Simulation summary

HoNiSb2 (P4/nmm) by r2SCAN, from the optical spectrum -> plasma energy of the free electrons 4.36 eV
Nb-Ni compound NbNi4 (I4/m) by r2SCAN, from the optical spectrum -> plasma energy of the free electrons 2.98 eV
Mn-Al compound Mn3Al5 (I4/mmm) by r2SCAN, from the optical spectrum -> plasma energy of the free electrons 3.60 eV
holmium manganese germanide (HoMnGe) (Pnma) by r2SCAN, from the optical spectrum -> plasma energy of the free electrons 1.94 eV
scandium titanium iridium boride (Sc2TiIr5B2) (P4/mbm) by r2SCAN+rVV10, from the optical spectrum -> plasma energy of the free electrons 3.47 eV
Hf2Pd (I4/mmm), wavelength: 633, thickness: 10 by r2SCAN, from the optical spectrum -> plasma energy of the free electrons 4.80 eV
lithium neodymium sulfide (LiNd2S3) (C2/m) by r2SCAN, from the optical spectrum -> plasma energy of the free electrons 3.68 eV
alpha-ThNi2P2 by r2SCAN, from the optical spectrum -> plasma energy of the free electrons 2.69 eV
NbPSe (Immm) by r2SCAN, from the optical spectrum -> plasma energy of the free electrons 2.98 eV
L21 ScCu2In by r2SCAN+rVV10, from the optical spectrum -> plasma energy of the free electrons 4.97 eV
Sc-Rh compound ScRh5 (Cmmm) by r2SCAN+rVV10, from the optical spectrum -> plasma energy of the free electrons 5.00 eV
Sr9Bi3N2 (P-3m1) by r2SCAN+rVV10, from the optical spectrum -> plasma energy of the free electrons 2.09 eV
Heusler Ni2HfSn by r2SCAN, from the optical spectrum -> plasma energy of the free electrons 4.14 eV
perovskite CaIrO3 by r2SCAN, from the optical spectrum -> plasma energy of the free electrons 1.94 eV
CaZn2 (P63/mmc) by r2SCAN, from the optical spectrum -> plasma energy of the free electrons 4.66 eV
Ni3GeS (Pnma), wavelength: 633, thickness: 10 by r2SCAN+rVV10, from the optical spectrum -> plasma energy of the free electrons 2.46 eV
LiErSn (P63mc) by r2SCAN, from the optical spectrum -> plasma energy of the free electrons 1.94 eV
La6FeSn2 (P-62m), wavelength: 633, thickness: 10 by r2SCAN, from the optical spectrum -> plasma energy of the free electrons 1.64 eV
InNb3N4 (Pm-3m), wavelength: 800, thickness: 10 by PBEsol, from the optical spectrum -> plasma energy of the free electrons 7.34 eV
samarium molybdenum carbide (Sm2Mo2C3) (C2/m) by r2SCAN, from the optical spectrum -> plasma energy of the free electrons 2.56 eV
Nd-Au-Ga compound NdAuGa3 (I4mm) by r2SCAN, from the optical spectrum -> plasma energy of the free electrons 4.45 eV
Sc4GeTe3 (Cmmm) by r2SCAN, from the optical spectrum -> plasma energy of the free electrons 3.22 eV
zirconium tantalum nitride (ZrTa3N4) (Pm-3m) by r2SCAN, from the optical spectrum -> plasma energy of the free electrons 10.00 eV
lanthanum indium oxide (La4In2O) (I4/mmm), wavelength: 633, thickness: 10 by PBEsol, from the optical spectrum -> plasma energy of the free electrons 2.54 eV
yttrium cobalt gallium germanide (YCoGa3Ge) (I4mm) by r2SCAN, from the optical spectrum -> plasma energy of the free electrons 3.44 eV
1T'-TaTe2 (C2/m) by r2SCAN+D4, from the optical spectrum -> plasma energy of the free electrons 2.28 eV [experimental value: plasma energy = 2.83 eV (in the basal plane, 300 K, ab-plane reflectance)]
thulium tantalum boride (TmTaB4) (Pbam) by r2SCAN, from the optical spectrum -> plasma energy of the free electrons 2.18 eV
CaSc3AsSe3 (Pm-3m) by r2SCAN, from the optical spectrum -> plasma energy of the free electrons 4.25 eV
titanium tantalum carbide (TiTa3C4) (Pm-3m), wavelength: 1240, thickness: 10 by r2SCAN, from the optical spectrum -> plasma energy of the free electrons 7.29 eV
Sr-Cu-Ga compound Sr2Cu3Ga5 (Ibam) by r2SCAN, from the optical spectrum -> plasma energy of the free electrons 4.63 eV
titanium vanadium carbide (TiVC2) (R-3m) by r2SCAN, from the optical spectrum -> plasma energy of the free electrons 4.85 eV
Fe-Co-Al compound Fe6CoAl (P4/mmm) by r2SCAN, from the optical spectrum -> plasma energy of the free electrons 5.51 eV